DFT results

Compound, Space group, Case, Functional, Remark, Result, observed
ilmenite-type MnSnO3, R-3, -, PBEsol, not the ground state, "near-Fermi-level density of states (DOS, window half-width ≈ 0.2 eV) 0.332 states/eV per atom; electron spin polarization in an energy window around E_F 99.78 %; maximum site-projected spin moment 4.215 μB", -
Mg2Cd4S3Se3, P2/m, -, r2SCAN, -, volume per atom 21 A^3/atom, -
Ti₄NiCu, "P4/mmm, no. 123", -, r2SCAN, -, lowest zone-center optical phonon frequency (negative if imaginary) 113.6 cm^-1, -
NaK3TiS4, P-43m, -, GW (G0W0@HSE06), -, computed bandgap energy 4.0 eV, -
Ag2NaAsSe4, I-4, -, r2SCAN, -, computed bandgap energy 0.6 eV, -
LiNi₂IO₆, "R3, no. 146", -, PBEsol, without LO-TO splitting, maximum zone-center phonon frequency (no LO-TO splitting) 589 cm^-1, -
TlBiS₂ (thallium bismuth sulfide), "R3m, no. 160", -, HSE06, -, computed E_g^dir 1.133 eV, TlBiS2 (R-3m): band gap = 0.4 eV
YRu2B2, I4/mmm, -, MS1, -, ΔE_f -0.4 eV atom⁻¹, -
Ga₂Al₂As₃Sb, "Fmm2, no. 42", -, PBEsol, doubtful, mean high-frequency relative permittivity 12.69; average κ_L at 300 K 24.09 W/m-K; isotropic average of the lattice thermal conductivity tensor at 300 K in the absence of isotopic disorder 24.42 W/m-K; long-wavelength index of refraction (isotropic average) 3.562, -
ordered In₂S₂.₅Te₀.₅, "C2/m, no. 12", -, r2SCAN, -, lattice parameter along the a axis 16.31 Å; unit-cell parameter b 3.906 Å; lattice constant c 8.066 Å; density 5.025 g/cm³; nearest-neighbor distance averaged over all atoms 2.602 Å; β (conventional cell) 106.1 °, -
Zn₂Ge₂PAs₃, "C2, no. 5", -, MACE-MPA-0 (machine-learned potential), -, "Hill shear modulus 29.51 GPa; Young's modulus E in the Hill approximation 77.21 GPa; Voigt-Reuss-Hill Poisson ratio ν_VRH 0.308; isotropic aggregate V_P 4.674 km/s; speed of sound (shear waves, polycrystal) 2.460 km/s; θ_D from elastic constants 289.5 K", -
HfZr₂Au, "P4/mmm, no. 123", -, BLYP, -, "near-Fermi-level density of states (DOS, window half-width ≈ 0.2 eV) 0.849 states/eV per atom; average band velocity magnitude at E_F 2.647 10⁵ m/s", -
Ti3VGa2N2, P3m1, -, rev-vdW-DF2, -, computed bandgap energy 0.0 eV, -
BaCu₂O₂, "I4₁/amd, no. 141", -, r2SCAN, -, lowest zone-center optical phonon frequency (negative if imaginary) 50.01 cm^-1, -
Pb₃SSe₂, "C2/c, no. 15", -, optB88-vdW, without LO-TO splitting, maximum zone-center phonon frequency (no LO-TO splitting) 181 cm^-1, -
BaZnO₂ (barium zincate), "P3₁21, no. 152", -, HSE06+BSE, -, refractive index n at 589 nm with electron-hole interaction 2.058, -
HfRh₂Cu, "P4/mmm, no. 123", -, MACE-MPA-0 (machine-learned potential), -, Hill shear modulus 97.54 GPa; Young's modulus E in the Hill approximation 253.4 GPa; single-crystal elastic constant C11 310.2 GPa; single-crystal elastic constant C12 147.2 GPa; single-crystal elastic constant C13 170.7 GPa; single-crystal elastic constant C33 296.4 GPa, -
Sn₃Ge₂C, "I4̄m2, no. 119", -, r2SCAN, -, volume per atom 24 A^3/atom, -
Ag₂CO₃ (silver carbonate), "P2₁/m, no. 11", "+1.5% (010) biaxial strain, out-of-plane dimension fixed", PBEsol, -, ΔE vs. the undeformed cell 2.380 meV/atom; avg. in-plane stress (+ = tension) 1.937 GPa, -
RuPtP, F-43m, -, HSE06, -, volume per atom 14 A^3/atom, -
NaCuAl2O4, R-3m, 2 + 2 superlattice, GAM, -, volume per atom 10 A^3/atom, -
LaSO, "Cmce, no. 64", -, r2SCAN, without LO-TO splitting, maximum zone-center phonon frequency (no LO-TO splitting) 503 cm^-1, "highest zone-centre phonon = 498 cm⁻¹ (powder, Raman)"
Sc2InN3, P-3m1, at 4 GPa, PET-MAD-S 1.6+D3(BJ) (machine-learned potential), -, volume per atom 11 A^3/atom, -
CuPt₄Al₅, "P4/m, no. 83", -, HSE12s+SOC, -, computed bandgap energy 0.0 eV, -